Simulation summary

| Compound | Symmetry | Case | Functional | Remark | Result | experiment |
|---|---|---|---|---|---|---|
| Lu-Co-Ga compound LuCoGa₅ | #123 | - | DFT (r2SCAN) | - | density 8.45 g/cm³; energy above competing phases -24 meV/atom; cohesive energy 3.75 eV/atom; states at Fermi level 0.25 per eV per atom | - |
| Cd₂P₂O₇ | #92 | - | DFT (r2SCAN) | - | formation energy -2.1 eV per atom | - |
| ZrNF | #129 | - | r²SCAN+D4 | - | formation energy -2.8 eV per atom | - |
| aluminum-doped 4H-SiC with a doping concentration of 10^19.25 cm⁻³, grown at 2200 °C and anion share 0.8 | - | - | VASP (PBEsol) | - | log10 of the holes per cm³ 18.49; acceptor level 0.160 eV; log10 of the solubility per cm³ 20.68; supersaturation -1.16 eV | - |
| BaGd2CoO5 | Immm | - | r²SCAN+U | - | density 7.64 g/cm³ | - |
| pyrochlore Lu₂Sn₂O₇ | - | - | DFT (r2SCAN) | - | volume 12 Å³ per atom | - |
| cubic BN, doped with 10^19.3 cm⁻³ Be, grown at 1700 °C with anion share 1 | - | - | Our DFT code (r²SCAN) | - | log10 of the holes per cm³ 18.70; log10 of the solubility per cm³ 19.79; supersaturation -0.395 eV | - |
| NaScO2 | Fd-3m | - | DFT (r2SCAN) | - | calculated least direct gap 4.13 eV | - |
| ThSF₂ | #11 | - | DFT (r2SCAN) | - | calculated least direct gap 3.47 eV | - |
| ⅔ H + ⅓ SiH3 on Si(111) | - | - | hybrid DFT (HSE06) | - | electron affinity 3.90 eV | - |
| Sn knocked out of InSb at −1.1% strain | - | - | VASP (LDA) | - | displacement threshold 7.25 eV; least electron energy that displaces 302 keV; barrier against return 0.826 eV; pair's relaxation volume -25.9 Å³ | - |
| Co₄P₆N₁₂S | #217 | - | hybrid DFT (HSE06) | - | calculated band gap 4.1 eV | - |
| La₃Si₅/Si interface at a doping concentration of 3 × 10²⁰ cm⁻³ | - | - | Our DFT code (PBE) | - | electron barrier 0.238 eV; work of separation 2.77 J/m²; Fermi level's depth in the slab's own bands 0.00 eV; log10 of the p-type contact resistivity -8.78 Ω cm² | - |
| H3C–Si(O)–Si–SH dimers at +1% strain | - | - | Quantum ESPRESSO (PBE, equivalent core) | - | Si 2p shift of the left atom 0.59 eV; Si 2p shift of the right atom 0.38 eV | - |
| Mo₃N₂S₆(100) slab | #38 | - | r²SCAN+D4 | - | surface energy 0.0 J/m² | - |
| ThNi₂Ge₂ (thorium nickel germanide) | #139 | (103) face | RPBE | on (103), nearest to Ni | barrier to splitting gaseous H2 in RPBE 0.48 eV; transition-state energy for splitting H2 in RPBE 0.48 eV; energy of H2's fragments side by side in RPBE 0.35 eV | - |
| Si: silicon with 1 C and 2 N added, and 1 Si removed, structure 59ce4a | - | - | DFT (r2SCAN) | - | energy from the start -0.63 eV | - |
| HfN metal gate on 1.8 nm of HfO₂ over 0.7 nm of SiO₂ with 1 zirconium atom(s) in the capping plane and with 3 oxygen-plane and 4 contact-plane sites vacant | - | - | drift-diffusion with the PBEsol/HSE06 barrier | - | threshold voltage -0.260 V; channel charge 15.6 10¹²/cm² | - |
| Cu-Al compound Cu₂Al | #63 | (010) face | RPBE | - | adsorption energy of H by RPBE 0.12 eV; adsorption energy of CH3 by RPBE 0.84 eV; adsorption energy of H less that of CH3 by RPBE -0.71 eV | - |
| rutile SnO₂ | #136 | - | hybrid DFT (HSE06) | - | calculated least direct gap 2.84 eV; calculated band gap with spin-orbit coupling 2.85 eV | band gap = 3.6 eV (300 K, optical), band gap = 3.7 eV (rutile, 0 K) |
| 1T-TiTe2 | P-3m1 | - | rev-vdW-DF2 | - | calculated band gap 0.0 eV | band gap = 0 eV (metallic, no gap) |
| (110)-oriented GaP covered with 3-plane Si, then H, then Au | - | - | Our DFT code (PBE) | - | electron barrier 1.65 eV; log10 of the density of mid-gap states 12.27 per eV and cm²; work of separation 0.140 J/m² | - |
| BP with 10^19.1 beryllium dopant atoms per cubic centimetre, synthesized at 1100 °C with the anion share set to 0.45 | - | - | VASP (PBEsol with hybrid band edges) | - | log10 of the holes per cm³ 18.91; log10 of the compensating charge per cm³ 14.95; supersaturation 0.0785 eV | - |
| Mo2N3 | P-6m2 | (0001) surface | r²SCAN+rVV10 | - | work function 7.1 eV | - |